Computed values

MoB$_4$ (Immm), Zn dopant on a B site, 1 out of 20 / PBEsol / near-Fermi-level density of states (DOS, window half-width ≈ 0.4 eV) 0.149 states/eV per atom
ordered Sn$_{0.25}$Si$_{0.75}$ (P3m1), neutral Si monovacancy (next to 4 Si), simulation box of 36 atoms / r²SCAN (remark: doubtful) / total magnetic moment per cell 0.479 μ_B / largest local magnetic moment (spin contribution) 0.098 μ_B
MgInAl2Si2 (Pmn21), (100) surface, 7.9 Å film / PBE (remark: doubtful: it includes the strain energy of another functional's geometry) / γ$_{surf}$ 0.64 J/m²
PdNiTe$_4$ (C2/m) / PBEsol (remark: doubtful: it includes the strain energy of another functional's geometry) / enthalpy of formation -0.30 eV/atom
ordered Sn$_{2.5}$Ge$_{0.5}$C$_2$ (I-4) / PET-OMat-S+D3(BJ) (machine-learned potential) / C$_{44}$ 89.01 GPa / highest Gamma-point phonon wavenumber of the calculated cell 590.1 cm^-1
ordered Mg$_{0.2}$Hg$_{0.8}$Te (F222), Ga dopant on a Hg site (site 1 of 2), 1 out of 12 / LDA (remark: doubtful: it includes the strain energy of another functional's geometry) / ΔE$_{sub}$ 0.16 eV
ordered Ga$_{1.5}$Al$_{0.5}$O$_3$ (Cm), neutral O monovacancy (site 4 of 6), simulation box of 30 atoms / WC / calculated max. energy gap near E$_F$ 2.097 eV / calculated energy separation between the highest filled and lowest empty states 2.097 eV; vs experiment: Ga1.5Al0.5O3 (alloy, monoclinic beta, C2/m): band gap = 5.15 eV (film, XPS energy loss onset)
In3GaTe4 (I-42m), Fe substituting for Ga, 1 in 4 / r²SCAN / cell parameter a 8.557 Å / lattice constant c 6.991 Å / average distance from the dopant site to its 4 nearest neighbors 2.630 Å / change in average atomic volume -0.651 %